Calculated properties

Task: estimate the PBE result for RuMnO4 (Cmmm) (remark: doubtful).
Answer: V/N 10 A^3/atom

Q: What does PBE give for Co₄Fe₂InGe (P4/nmm, no. 129)?
A: The V/N is 13 A^3/atom.

Task: estimate the r2SCAN result for GaAl5P3As3 (P3m1).
Answer: cell parameter a 3.931 Å, lattice constant c 19.40 Å, ρ_calc 3.341 g cm⁻³ and ⟨dNN⟩ 2.401 Å

Q: What does LDA give for Ge₂SiN₄ (Pm, no. 6) (+2% strain along [010], no Poisson relaxation)?
A: The ⟨dNN⟩ is 1.783 Å, the minimum distance from Si to its nearest neighbors is 1.733 Å and the maximum first-shell Si–neighbour separation r_max is 1.796 Å.

Task: estimate the LDA result for AlB₅N₆ (Cm, no. 8) (under biaxial strain of -3.6% in the (100) plane).
Answer: E_strain 46.89 meV per atom and mean in-plane stress σ∥ (positive = tensile) -33.68 GPa

Task: estimate the GW (G0W0@LDA) result for tetragonal perovskite KNbO₃ (under biaxial strain of -0.8% in the (001) plane).
Answer: computed band-gap energy 3.1 eV

Q: What does LDA (VWN) give for ZrS (P4/nmm) (-1% biaxial strain in the (100) plane)?
A: The density of states within about 0.2 eV of the Fermi energy is 0.629 states/eV per atom and the avg. Fermi velocity vF is 5.173 10⁵ m/s.

Task: estimate the PBEsol result for Ba₂TaSnO₆ (P4/mmm, no. 123) (under biaxial strain of +3.6% in the (001) plane).
Answer: cell parameter a 4.298 Å, lattice constant c 8.259 Å, ρ_calc 7.297 g cm⁻³, ⟨dNN⟩ 2.243 Å, minimum distance from Ta to its nearest neighbors 1.929 Å and maximum first-shell Ta–neighbour separation r_max 2.149 Å

Q: What does LDA give for a free-standing 2D crystal of MoReTe₄?
A: The E_vac − EF is 4.7 eV.

Q: What does vdW-DF give for Al₂Se₂Te (R-3m, no. 166)?
A: The density of states within about 0.2 eV of the Fermi energy is 0.186 states/eV per atom.

Q: What does SevenNet-l3i5 (machine-learned potential) give for tetragonal MoGe₂?
A: The ΔHf is -0.2 eV/atom.

Q: What does HSE06 give for SiC₃O₈ (C2, no. 5)?
A: The computed band-gap energy is 9.0 eV.

Q: What does PBEsol give for BaS (P6₃/mmc, no. 194) (uniaxial strain ε = +1.6% along [1-100]) (remark: without LO-TO splitting)?
A: The highest Γ-point phonon frequency is 228 cm^-1.
When unstrained BaS (Fm-3m) is measured, the highest zone-centre phonon is 150 cm⁻¹ (infrared reflection TO mode).

Task: estimate the PBE result for orthorhombic PdSi.
Answer: V/N 15 A^3/atom
Experimentally, it has a volume of 14.65 Å³/atom (diffraction).

Q: What does PBE give for Cr₂AlSn₂ (Cmce, no. 64)?
A: The largest atomic spin magnetic moment is 2.020 μ_B.

Q: What does PET-MAD-S 1.6 (machine-learned potential) give for Ta₂O₅ (Pmm2, no. 25) (uniaxial strain ε = +1.5% along [010])?
A: The V/N is 13 A^3/atom.
In experiments on unstrained Ta2O5 (Pmmm), the volume is 12.73 Å³/atom (diffraction).

Task: estimate the PBEsol result for L21 Ni₂ZnGe (at 6 GPa) (remark: without LO-TO splitting).
Answer: highest Γ-point phonon frequency 237 cm^-1

Task: estimate the r2SCAN result for BeGeCTe (I2₁2₁2₁, no. 24) (-2.4% strain along [100], no Poisson relaxation).
Answer: density of states within about 0.2 eV of the Fermi energy 0.104 states/eV per atom, E_strain 4.892 meV per atom and tension-positive uniaxial stress -3.752 GPa

Task: estimate the PET-OMAD-S (machine-learned potential) result for Ti₂MoAl₅ (Pmm2, no. 25).
Answer: VRH shear modulus G 72.18 GPa and Hill-averaged Young's modulus 180.0 GPa

Q: What does PBEsol+U give for AgCrS₂ (P-3m1, no. 164) (fixed NaCrS₂ cell)?
A: The net magnetization is 0.8 μB/atom.

Q: What does PBEsol give for alpha-Sr3P2O8 (R-3m)?
A: The V/N is 13 A^3/atom.
As measured, Sr3P2O8 (R-3m) has a volume of 12.76 Å³/atom (diffraction).

Task: estimate the GLLB-SC result for Mg5ZnO6 (P31m) (+3% biaxial strain in the (10-10) plane) (remark: doubtful).
Answer: directionally averaged hole effective mass (harmonic mean) 1.528 m₀

Q: What does PBE give for a free-standing 2D crystal of MoTiSe₄ (fixed HfTiSe₄ cell)?
A: The density of states within about 0.2 eV of the Fermi energy is 0.655 states/eV per atom, the spin polarisation near the Fermi level is -1.36 % and the largest atomic spin magnetic moment is 0.516 μ_B.

Q: What does PBE give for hexagonal MoP (under biaxial strain of -1.6% in the (0001) plane)?
A: The minimum optical phonon frequency ω_min at the Γ point (imaginary modes negative) is 404.4 cm^-1.

Q: What does PET-OMat-S (machine-learned potential) give for Zr₂W₃N₅ (R-3m, no. 166)?
A: The ΔHf is -0.6 eV/atom.

Task: estimate the RPBE result for Ag₂Hf₂O₅ (P4/mmm, no. 123) (remark: doubtful).
Answer: density of states within about 0.2 eV of the Fermi energy 0.042 states/eV per atom

Q: What does PBE+U give for La2PbZrO6 (R-3)?
A: The Debye temperature derived from elastic moduli is 330.4 K.

Q: What does SCAN give for Mg2Hg3STe4 (Cm)?
A: The computed band-gap energy is 0.3 eV.

Q: What does PET-OMat-S (machine-learned potential) give for ordered IrGe₀.₂₅Si₀.₇₅ (R3, no. 146)?
A: The bulk modulus B is 228 GPa.

Q: What does PBE give for V₂PbGe (Pmmm, no. 47) (remark: doubtful: it includes the strain energy of another functional's geometry)?
A: The ΔHf is 0.4 eV/atom.

Q: What does PBE give for MoCrC2 (P63/mmc) (remark: doubtful: it includes the strain energy of another functional's geometry)?
A: The ΔHf is 0.0 eV/atom.

Q: What does PBE give for Ba2SiN2Cl2 (C2/m)?
A: The computed band-gap energy is 2.7 eV.